At the DFT-r2SCAN level, cubic Ru$_{7}$Al intermetallic [Fm$\bar{3}$m, cubic] shows a bulk modulus of 299 GPa.
According to MACE-MPA-0+D3(BJ) (machine-learned potential), BaPtO₃ [Cmcm] has a volume per atom of 14.0 Å³/atom.
At the SCAN+rVV10 level, trigonal C$_{6}$H$_{10}$O$_{3}$ [P3$_{2}$, trigonal] (at p = 6 GPa) shows a volume per atom of 6.6 Å³/atom. When C6H10O3 (P32) at ambient pressure is measured, the volume is 8.81 Å³/atom (180 K, diffraction).
According to DFT-r2SCAN, Rh4PtNi [Pm] has a magnetic moment per atom of 0.83 μB per atom.